Simulation summary

* orthorhombic tridymite (SiO$_2$) (space group No. 20): PBE volume 15.7 Å³/atom [observed: volume 15.08 Å³/atom (diffraction)]
* (11$\bar{2}$0)-oriented PdLi surface (space group No. 187), 9.6-Å-thick slab: r²SCAN (remark: doubtful: it includes the strain energy of another functional's geometry) surface energy 1.22 J/m2
* (001)-oriented θ-Al$_2$O$_3$ surface, 10.9-Å-thick slab: PBEsol ionization potential 6.64 eV
* TiHfN$_2$ (space group No. 123), O-on-N substitution (O$_{\mathrm{N}}$) (next to 2 Hf and 4 Ti), 1 of 16 replaced: SevenNet-0 (machine-learned potential) substitution energy -1.23 eV
* CoFe, (010) film, about 12 Å thick ({110} on the underlying cubic axes), with Mo for the outermost Fe: PBEsol density of states within about 0.2 eV of the Fermi level 1.247 states/eV per atom, spin polarisation near the Fermi level -41.26 %, largest spin moment on one atom 2.556 μB
* CuMgAs (space group No. 129), Te-on-As substitution (Te$_{\mathrm{As}}$), 1 of 8 replaced: PBE+D3(BJ) (remark: doubtful: it includes the strain energy of another functional's geometry) substitution energy 0.93 eV
* (110)-oriented zinc blende InP surface, 6.3-Å-thick slab: HSE06@PBE computed band gap 1.33 eV [observed: bulk InP (cubic (-43m), F-43m): band gap 1.35 eV]
* Ga$_2$In$_3$Al$_3$N$_8$ (space group No. 8): PET-OMAD-S (machine-learned potential) energy of mixing from In3GaN4 and Al3GaN4 in the Pm structure 53.79 meV/atom
* Pt3PdSi4 (space group Pm), neutral Pd vacancy, 32-atom cell: PBE density of states within about 0.4 eV of the Fermi level 0.267 states/eV per atom
* InGaSe2 (space group R3m), sheet, 1 layer: PBE+D3(BJ) (remark: doubtful) electron affinity 4.24 eV
* HSnPO$_3$ (space group No. 9), nanosheet, 1 monolayer: r²SCAN+rVV10 height between the outermost atoms 4.602 Å, lattice constant a 4.557 Å, lattice constant b 6.014 Å
* beta-GaSe: PBE+D3(BJ) lattice constant a 3.770 Å, lattice constant c 15.94 Å, density 5.033 g/cm³, mean distance to the nearest neighbour 2.460 Å, mean spacing of the layers 7.972 Å [observed: a = 3.755, c = 15.94 Å (hexagonal), density 5.03 g/cm³ (hexagonal)]
* RbCs$_3$O$_2$ (space group No. 224): PBEsol computed band gap 1.60 eV
* (010)-oriented AlGa$_3$As$_2$P$_2$ surface (space group No. 8), 5.9-Å-thick slab: r²SCAN electron affinity 4.90 eV
* ZnTe (space group No. 216): PBE highest zone-centre vibration of the computed cell 167.9 cm⁻¹
* Mg2ZnCl6 (space group C2/m): PBE+D3(BJ) formation energy -1.72 eV/atom
* LaNiBN (space group P4/nmm), (100) surface, 5.6 Å film: LDA surface energy 1.92 J/m2
* (11$\bar{2}$0)-oriented AlBAsSb surface (space group No. 160), 7.8-Å-thick slab: r²SCAN+D3(BJ) ionization potential 4.87 eV
* B20 CoSi (space group P213), Ga substituting for Si, 1 in 16: PBE substitution energy 0.83 eV
* (11$\bar{2}$0)-oriented Al$_6$Cu$_2$NiCo surface (space group No. 156), 4.0-Å-thick slab: PBEsol surface energy 1.71 J/m2
* SnTaS$_3$Se (space group No. 6): PBE+D3(BJ) volume 22.3 Å³/atom
* (110)-oriented rock salt ZrN surface (space group No. 225), 8.1-Å-thick slab: PBEsol work function 2.98 eV [observed: ZrN (Fm-3m): work function 3.9 eV]
* (110)-oriented Mo$_3$Ta$_3$N$_4$ surface (space group No. 99), 4.3-Å-thick slab: PBE density of states within about 0.2 eV of the Fermi level 0.900 states/eV per atom
* Sn$_2$GeSeTe$_2$ (space group No. 156): PET-OMAD-S (machine-learned potential) shear modulus (Hill average) 20.95 GPa, Young's modulus (Hill average) 53.08 GPa, elastic constant C11 71.50 GPa, elastic constant C12 19.81 GPa, elastic constant C13 28.12 GPa, elastic constant C33 48.92 GPa